Simulation summary

We ran DFT-LDA on Cd5OS4 (space group I-4m2) and found that its volume per atom is 22.0 A^3/atom. When TaP2BiO10 (space group No. 8) (pressure: 8 GPa) is calculated with r2SCAN meta-GGA, the volume per atom is 10.9 A^3/atom. When CsGeSbI6 (space group No. 149) is calculated with r2SCAN meta-GGA, the volume per atom is 50.7 A^3/atom. When unstrained C7H11NO5 (P-1) is measured, the volume is 9.05 Å³/atom (295 K, diffraction). We ran r2SCAN+D3(BJ) on C7H11NO5 (space group No. 2) (-2% uniaxial strain parallel to [010]) and found that its volume per atom is 8.5 A^3/atom. We ran HSE06 hybrid DFT on Tl2ZnF4 (space group No. 139) (+1% biaxial strain parallel to (001)) and found that its volume per atom is 17.7 A^3/atom. We ran DFT (PBEsol) on ScCuHfSe4 (space group No. 74) and found that its volume per atom is 22.4 A^3/atom. In the lab, Sb (R-3m) shows a volume of 29.99 Å³/atom (78 K, diffraction). We ran BEEF-vdW on rhombohedral Sb (space group No. 166) and found that its volume per atom is 33.6 A^3/atom. When Sr2PtCoSi2 (space group No. 115) (-0.8% biaxial strain parallel to (001)) is calculated with DFT (PBEsol), the volume per atom is 22.5 A^3/atom. When Hf4AlC2Se (space group No. 187) is calculated with DFT (PBEsol), the volume per atom is 15.9 A^3/atom. We ran AM05 on Ba2BiTaO6 (space group No. 148) and found that its volume per atom is 15.6 A^3/atom. We ran PET-MAD-S 1.6 (machine-learned potential) on Cd6BeS3Te4 (space group R3m) and found that its volume per atom is 28.9 A^3/atom. We ran MACE-MPA-0 (machine-learned potential) on MgCN2 (space group No. 166) and found that its volume per atom is 11.5 A^3/atom. In experiments on unstrained Ti2N (P42/mnm), the volume is 12.37 Å³/atom (diffraction). When epsilon-Ti2N (space group No. 136) (-3% uniaxial strain parallel to [001]) is calculated with PET-OMat-S (machine-learned potential), the volume per atom is 12.3 A^3/atom. We ran rVV10 on He (space group No. 194) (remark: doubtful: two programs disagree under rVV10) and found that its volume per atom is 12.1 A^3/atom. As measured, Ca2CdSb2 (Pnma) has a volume of 29.25 Å³/atom (120 K, diffraction). We ran HSE06 hybrid DFT on Ca2CdSb2 (space group No. 36) and found that its volume per atom is 30.1 A^3/atom. We ran HSE06 hybrid DFT on Si4Ge3Sn (space group No. 38) (pressure: 2 GPa) and found that its volume per atom is 22.2 A^3/atom. When WCo (space group No. 221) is calculated with TPSS (remark: not the ground state), the volume per atom is 13.3 A^3/atom. We ran DFT (PBEsol) on Ni2InCuSn4 (space group P-3m1) and found that its volume per atom is 19.4 A^3/atom. When MnFe2Al3 (space group P4/mmm) is calculated with WC, the volume per atom is 12.0 A^3/atom. When Ni5In2 (space group Cccm) (-1.5% biaxial strain in the (001) plane) is calculated with HSE06 hybrid DFT, the volume per atom is 13.1 A^3/atom. In the lab, PbS (Fm-3m) at ambient pressure shows a volume of 26.15 Å³/atom (diffraction). We ran DFT-LDA on CsCl-type PbS (pressure: 3 GPa) and found that its volume per atom is 21.4 A^3/atom. When unstrained C18H12F4 (P-1) is measured, the volume is 10.41 Å³/atom (183 K, diffraction). When C18H12F4 (space group No. 2) (-1% uniaxial strain parallel to [010]) is calculated with HSE06+D3, the volume per atom is 10.1 A^3/atom. Measurements on UAs (Fm-3m) find a volume of 23.96 Å³/atom (diffraction). We ran DFT-LDA on UAs (space group P63/mmc) and found that its volume per atom is 28.2 A^3/atom. We ran rev-vdW-DF2 on Bi4Se7S (space group No. 8) (-1.6% uniaxial strain parallel to [010]) and found that its volume per atom is 27.1 A^3/atom.